Computed values

CoFe5Ni4 (P4/m, No. 83) by MEAM (force field) (remark: doubtful: it relaxed to a cell whose proportions differ from the given one's by over 8%) -> lowest zone-centre optic mode frequency (negative when imaginary) 145.7 cm-1
BGa4P5 (R3m, No. 160) by PET-OMat-S (machine-learned potential) -> compression modulus 84 GPa
GaHf6InN (F-43m, No. 216) by PBEsol -> electronic DOS in a window of about ±0.4 eV centered on the Fermi energy 0.774 states/eV per atom, polycrystalline shear modulus in the Voigt-Reuss-Hill approximation 45.95 GPa, Hill Young's modulus E_H 124.3 GPa, largest normal-mode wavenumber at the simulation cell's Brillouin-zone center 502.1 cm-1, formation energy referenced to the Fm-3m phases of Hf6In2N and Hf6Ga2N 7.551 meV/atom, Poisson's ratio (Hill) 0.352
IrPTe (P21/c, No. 14), (001) surface, thickness t = 9.1 Å by LDA (remark: doubtful: it includes the strain energy of another functional's geometry) -> surface formation energy 1.23 J m⁻²
Mn2Si2Y (I4/mmm, No. 139), (100) surface, thickness t = 3.8 Å by vdW-DF-C09 (remark: doubtful: it includes the strain energy of another functional's geometry) -> surface formation energy 2.53 J m⁻²
Au2MnNb (P4/mmm, No. 123), neutral Au-site vacancy (VAu), 32-atom simulation cell, with respect to the elemental phases by PBEsol -> formation energy 1.87 eV
V8Ru (I4/mmm), Nb substituting for V (next to 2 Ru and 6 V), 1 in 24 by r²SCAN -> a-axis lattice constant 8.989 Å, cell parameter along the c axis 2.983 Å, avg. dopant–NN distance (8 neighbors) 2.645 Å, change in average atomic volume 1.457 %
SnGe2ZnO4 (Pm) by rVV10 -> ΔE_f -1.30 eV/atom
MgHg3SeTe3 (Pmm2) by MACE-MPA-0 (machine-learned potential) -> θ_D from the mean sound velocity 150.6 K
6H-I2Pb (P3m1, No. 156), two-dimensional (2D) nanosheet, 2-layer slab by LDA -> theoretical energy gap 2.26 eV [experiment: I2Pb (R-3m): band gap = 2.8 eV (film, 2 layers, scanning tunnelling spectroscopy)]
Pd6Sb2Sn (P-62m, No. 189), (10-10) surface, thickness t = 19.3 Å by r²SCAN -> mean nearest-neighbour distance 2.681 Å, slab thickness between the outermost nuclei 17.31 Å, separation of the closest pair of atoms 2.594 Å
InIr4Ti3 (P4/mmm, No. 123), Hg substitutional on In (HgIn), 1-in-4 replacement by PET-OMat-S (machine-learned potential) -> substitutional energy 0.94 eV
HgMgSe2 (Cm, No. 8), (010) surface, thickness t = 6.4 Å by LDA -> ionization potential (IP) 5.91 eV
MgTl2SiTe4 (I-42m), (100) surface, 4.2 Å film by HISS -> theoretical energy gap 1.54 eV
L12 Al3Ti, Mg substitutional on Ti (MgTi), 1-in-8 replacement by r2SCAN+SOC -> electronic DOS in a window of about ±0.4 eV centered on the Fermi energy 0.496 states/eV per atom
As4Ga3In2P (Imm2, No. 44), (010) surface, thickness t = 10.2 Å by HSEsol (remark: doubtful: it includes the strain energy of another functional's geometry) -> surface formation energy 0.73 J m⁻²